compound  space group  experiment  theory  remark  formation energy [eV/atom]
Ru4SiGe  Pmn21  -  PET-OMat-S (machine-learned potential)  -  -0.22
ZnCdSn$_2$O$_6$  #146  -  LAK  doubtful: it includes the strain energy of another functional's geometry  -1.79
LaPtPdIn  #160  -  OFR2  doubtful: it includes the strain energy of another functional's geometry  -0.88
Ti$_2$Cr$_2$AlGa$_{11}$  #42  -  PBEsol  -  -0.24
SrScPt2Ga2  P-3m1  -  HSE06  doubtful: it includes the strain energy of another functional's geometry  -1.07
TiTa$_2$V$_3$C$_3$  #156  -  r²SCAN  -  -0.62
ZrAuIn  #216  -  BLYP  doubtful: it includes the strain energy of another functional's geometry  -0.48
SnHg$_3$Mg$_4$S$_6$Te$_2$  #107  -  r²SCAN  -  -0.76
cubic zirconium pyrovanadate  #205  -  optB88-vdW  doubtful: it includes the strain energy of another functional's geometry  -3.06
CoPTe  #61  -  SevenNet-0 (machine-learned potential)  -  -0.36
D019 WIr$_3$  -  -  PET-OMat-S (machine-learned potential)  -  -0.38
orthorhombic Ba2SiO4  Pnma  formation enthalpy -2297 kJ/mol, or -3.401 eV/atom (298 K, calorimetry)  r2SCAN+rVV10  -  -3.33
Zr2PtGe2  C2/m  -  PBEsol  -  -0.95
Ca$_3$NiCu  #11  -  r²SCAN  -  -0.02
Zr$_2$TiN$_2$  #12  -  LDA  doubtful: it includes the strain energy of another functional's geometry  -1.81
TaRh$_6$Pt$_5$  #65  -  MACE-MPA-0 (machine-learned potential)  -  -0.25
IrCo$_2$Pt  #129  -  MACE-MPA-0 (machine-learned potential)  -  0.03
Cr4ZnC2P  P-6m2  -  PBEsol  -  -0.20
Rb$_2$PdP$_2$  #63  -  HSE06  doubtful: it includes the strain energy of another functional's geometry  -0.62
Sc$_3$In$_2$AlN$_6$  #38  -  OFR2  doubtful: it includes the strain energy of another functional's geometry  -1.21
MgScCu4  F-43m  -  HSE06  -  -0.21
Mo$_{12}$NiPtGa$_2$  #202  -  SevenNet-0 (machine-learned potential)  -  -0.21
B3N2As  R32  -  r2SCAN+D3(BJ)  -  -0.57
BaPb$_3$Se$_3$S  #139  -  HSE06  -  -0.99